First-principles data

## trigonal GaIn2AsSb2 [P3m1]
PET-OMat-S (machine-learned potential) results
G_Hill: 21.28 GPa
Young's modulus (Voigt–Reuss–Hill average): 54.41 GPa
elastic tensor component C11: 72.78 GPa
elastic tensor component C12: 27.28 GPa
elastic tensor component C13: 22.02 GPa
elastic tensor component C33: 80.12 GPa

## rhombohedral GaSbSeTe2 [R3m]
PBE+D3(BJ) results
volume: 27.0 Å^3/atom

## rhombohedral AlSc2N3 [R3]
PET-OMat-S (machine-learned potential) results
volume: 12.6 Å^3/atom

## HfZr5C3N3 [Cm]
PET-OMAD-S (machine-learned potential) results
lowest optical-branch frequency at the BZ center (negative for an imaginary mode): 130.0 cm-1

## tetragonal Ni9PtFePd [P4mm]
MACE-MPA-0 (machine-learned potential) results
G_Hill: 91.73 GPa
Young's modulus (Voigt–Reuss–Hill average): 239.5 GPa
elastic tensor component C11: 282.4 GPa
elastic tensor component C12: 165.5 GPa
elastic tensor component C13: 167.6 GPa
elastic tensor component C33: 279.4 GPa

## calcite-type GaBO3, (10-10) in-plane biaxial strain of +2%
LDA results
remark: doubtful
reciprocal of the direction-averaged inverse hole effective mass: 1.611 m₀

## Ni2GeSi [P21/m]
PBEsol results
volume: 12.5 Å^3/atom

## orthorhombic W6Ti [Fmmm]
PET-OMAD-S (machine-learned potential) results
volume: 15.7 Å^3/atom

## ZrWS4, freestanding sheet
PBEsol results
remark: doubtful: it includes the strain energy of another functional's geometry
ΔE_f: -1.04 eV atom⁻¹

## hexagonal K5TeCl3 [P-62m]
PBEsol results
remark: doubtful: it includes the strain energy of another functional's geometry
ΔE_f: -1.43 eV atom⁻¹

## Co3PdSi4 [R3], on the lattice of Co3NiSi4
PBEsol results
density of states within about 0.2 eV of the Fermi energy: 0.394 states/eV per atom

## trigonal AlInP2 [P3m1], uniaxially strained by +3% along [1-100]
LDA results
reciprocal of the direction-averaged inverse hole effective mass: 0.234 m₀

## monoclinic PtPdGeSi [Pm], (001) in-plane biaxial strain of +1%
rVV10 results
calculated band gap E_g: 0.00 eV

## B2 AlIr [Pm-3m]
LDA results
ΔE_f: -0.94 eV atom⁻¹
lab value: formation enthalpy = -185 kJ/mol, or -0.961 eV per atom (give or take 0.018, by direct synthesis calorimetry)

## orthorhombic FeLiCl4 [Cmmm]
WC results
remark: not the ground state
ΔE_f: -1.07 eV atom⁻¹

## orthorhombic MoNb3S8 [Pmm2], uniaxially strained by +2% along [001]
rev-vdW-DF2 results
calculated band gap E_g: 0.00 eV

## tetragonal RbCs2I3 [I4/mmm]
MACE-MPA-0+D3(BJ) (machine-learned potential) results
elastic tensor component C44: 2.12 GPa

## monoclinic Pt4S5Se3 [Cm]
MACE-MPA-0 (machine-learned potential) results
volume: 22.0 Å^3/atom

## hexagonal InN, (0001) in-plane biaxial strain of -1.2%
PBE results
elastic strain energy: 3.641 meV/atom
⟨σ_∥⟩ (tension positive): -2.962 GPa

## 3C-Ag, pressure: 6 GPa
PBEsol results
cell length a: 3.991 Å
calculated density: 11.27 g/cm³
average nearest-neighbour interatomic distance: 2.822 Å
shortest Ag–X distance (X in the first shell): 2.822 Å
longest Ag bond length in the first coordination shell: 2.822 Å
volume change: -4.356 %
lab value: Ag (Fm-3m) at ambient pressure: density = 10.5 g/cm³ (pure); Ag (fcc, Fm-3m) at ambient pressure: a = 4.086 Å (298 K)

## GeSi3O8 [C2/m]
HSE06@PBE results
calculated minimum direct band gap: 5.943 eV

## monoclinic AlGa4YN6 [Cm]
PBE results
volume: 12.5 Å^3/atom

## trigonal Hg2CdSe3 [P3m1]
MACE-MPA-0+D3(BJ) (machine-learned potential) results
volume: 29.5 Å^3/atom

## monoclinic Sn5SbAs6 [Cm], (100) in-plane biaxial strain of -0.5%
PBE+D3(BJ) results
remark: doubtful: it includes the strain energy of another functional's geometry
elastic strain energy: -1.240 meV/atom